Calculated properties

epsilon-titanium hydride (No. 139), 2.5 GPa by GGA-PBE => volume 7 Å^3/atom; vs experimental value: TiH2 (I4/mmm) at ambient pressure: volume 7.25 Å³/atom (diffraction)
B1 scandium arsenide, +1.2% equibiaxial strain in (001) by MACE-MPA-0 (machine-learned potential) => volume 21 Å^3/atom; vs experimental value: unstrained ScAs (Fm-3m): volume 20.39 Å³/atom (diffraction)
α-lithium aluminate, +1.6% equibiaxial strain in (11-20) by MACE-MPA-0 (machine-learned potential) => volume 9 Å^3/atom; vs experimental value: unstrained LiAlO2 (P41212): volume 10.43 Å³/atom (345 K, diffraction)
GeSi3 (No. 115) by GGA-PBE => volume 21 Å^3/atom
ε-HfH2 (I4/mmm), +0.8% biaxial strain in the (001) plane by PET-MAD-S 1.6 (machine-learned potential) (remark: doubtful: it relaxed to a cell whose proportions differ from the given one's by over 8%) => volume 9 Å^3/atom; vs experimental value: unstrained HfH2 (I4/mmm): volume 8.79 Å³/atom (diffraction)
InAl2P2N (No. 119) by GGA-PBEsol => volume 18 Å^3/atom
ScNi2Si2 (Fmmm) by GGA-PBEsol => volume 14 Å^3/atom
orthorhombic PtSi (Pnma) by GGA-PBEsol => volume 15 Å^3/atom; vs experimental value: volume 14.95 Å³/atom (diffraction)